Mn4 Si1 V3 [R-3m, #166], -1% [1-100] uniaxial strain
functional: PET-OMat-S (machine-learned potential)
atomic volume: 12 Å³ per atom

cesium hexafluoroplatinate(IV) [P-3m1, #164]
functional: SCAN
atomic volume: 18 Å³ per atom

Ba2 Bi1 O6 Ta1 [R-3, #148]
functional: DFT (r2SCAN)
atomic volume: 16 Å³ per atom

hafnium oxide [Pca21, #29], -0.75% [001] uniaxial strain
functional: DFT (PBEsol)
atomic volume: 11 Å³ per atom
experimental value: unstrained HfO2 (P21/c): volume = 11.53 Å³/atom (diffraction)

LiLa2NbO6 [P21/c], +1% uniaxial strain along [001]
functional: DFT (PBEsol)
atomic volume: 13 Å³ per atom

α-selenium dioxide
functional: PET-OMat-S+D3(BJ) (machine-learned potential)
atomic volume: 15 Å³ per atom
experimental value: volume = 14.65 Å³/atom (173 K, diffraction)

germanium tetrafluoride [C2/c, #15]
functional: rVV10
atomic volume: 14 Å³ per atom
experimental value: GeF4 (I-43m): volume = 16.50 Å³/atom (diffraction)

N2 Nb1 V1 [Pmm2, #25]
functional: DFT (r2SCAN)
atomic volume: 10 Å³ per atom

Au1 Ca1 P1 [P63/mmc, #194]
functional: SCAN
atomic volume: 20 Å³ per atom
experimental value: volume = 20.47 Å³/atom (diffraction)

γ-trititanium pentoxide [C2/c, #15]
functional: MACE-MPA-0 (machine-learned potential)
atomic volume: 11 Å³ per atom
experimental value: volume = 10.68 Å³/atom (300 K, diffraction)

AuSbAs [P213]
functional: DFT (r2SCAN)
atomic volume: 23 Å³ per atom

MnIn2SnO6 [R3], +3% biaxial strain in the (10-10) plane
functional: DFT (PBEsol)
atomic volume: 13 Å³ per atom

silicon-V, initial space group P6/mmm
functional: r2SCAN+D4
atomic volume: 15 Å³ per atom
experimental value: Si (Fd-3m): volume = 20.02 Å³/atom (diffraction)

O6 Si2 Sn1 [C222, #21], (001) biaxial strain, ε = -2.4%
functional: CHGNet 0.3.0 (machine-learned potential)
atomic volume: 17 Å³ per atom

moganite (silica), -1.5% [100] uniaxial strain
functional: DFT (PBEsol)
atomic volume: 13 Å³ per atom
experimental value: unstrained SiO2 (C2/c): volume = 12.67 Å³/atom (298 K, diffraction)

Ba1 Ga4 O7 [Pmn21, #31]
functional: DFT (PBEsol)
atomic volume: 14 Å³ per atom